DFT results

crystal  space group  case  theory  remark  result  experiment
tetragonal Na3SbS4  P-421c  -  RPBE  without LO-TO splitting  highest optical phonon frequency at Γ 369 cm^-1  -
cubic carbon  Fd3̄m  -  revPBE  -  isotropic shear modulus 510 GPa; effective isotropic Young modulus Y 1090 GPa; orientation-averaged Poisson's ratio 0.0700; elastic constant C11 1033 GPa; elastic constant C12 117 GPa; elastic constant C13 117 GPa  shear modulus = 535.7 GPa (diamond, 298 K, isotropic average), Young's modulus = 1100 GPa (diamond, approximate value), Poisson's ratio = 0.07 (diamond, 298 K), C11 = 1076.4 GPa (cubic, 298 K), C12 = 125 GPa (cubic, single crystal)
B1 silver monobromide  -  -  r2SCAN0  -  volume 24.4 Å³ per atom  volume = 24.07 Å³/atom (diffraction)
cubic elemental tantalum  Im3̄m  -  vdW-DF-cx  -  magnetization M 0.00 μB per atom  -
orthorhombic PbFeO(BO₃)  Pnma  -  r2SCAN+U, at 300 K with vibrations  -  volume 12.8 Å³ per atom  volume = 12.43 Å³/atom (diffraction)
cubic BaF2  Fm-3m  -  AM05  -  incompressibility 57 GPa  bulk modulus = 57 GPa (cubic, 293 K, polycrystal average from single-crystal data)
Pt  Fm-3m  -  r2SCAN+D4  -  incompressibility 281 GPa  bulk modulus = 278.3 GPa (fcc)
MnWO4  P2/c  -  hybrid DFT (HSE06)  -  isotropic shear modulus 49.5 GPa; effective isotropic Young modulus Y 132 GPa; orientation-averaged Poisson's ratio 0.335; elastic constant C11 206 GPa; elastic constant C12 88.5 GPa; elastic constant C13 107 GPa  -
hexagonal Mn3Ge  P63/mmc  -  revPBE+D3  -  cell parameter a 5.096 Å; c 4.162 Å  a = 5.36, c = 4.32 Å (hexagonal DO19)
Nd2Zr2O7  Fd-3m  -  r2SCANh  -  cell parameter a 10.691 Å  a = 10.648 Å (pyrochlore)
tetragonal zinc tantalate  P4₂/mnm  -  DFT (PBE)  -  static εr 46.5  ZnTa2O6 (Pbcn): static permittivity = 37.6 (ceramic, microwave frequency)
defect chalcopyrite HgGa2S4  I-4  on the r2SCAN structure  evGW0  -  computed direct band gap 3.14 eV  smallest direct gap = 2.84 eV
orthorhombic perovskite samarium scandium oxide  -  using the r²SCAN-relaxed structure  r2SCAN with independent particles and HSE06's gap, at 589 nm  -  refractive index 2.05; n_max − n_min 0.0534  SmScO3 (Pnma): refractive index = 2.07 (film, ellipsometry at 400 nm)
monoclinic strontium chromate(VI)  -  using the r²SCAN-relaxed structure  DD-RSH-CAM with spin-orbit coupling  -  computed band-gap energy 6.21 eV  band gap = 2.44 eV (powder, UV-visible diffuse reflectance)
monoclinic perovskite bismuth manganese trioxide  C2/c  -  optB88-vdW  -  computed band-gap energy 0.00 eV  band gap = 0.9 eV (monoclinic distorted perovskite, powder, soft X-ray emission and absorption)
β-Ga2O3  C2/m  -  DFT (r2SCAN)  -  formation enthalpy -2.07 eV per atom  formation enthalpy = -1089.1 kJ/mol (β, monoclinic)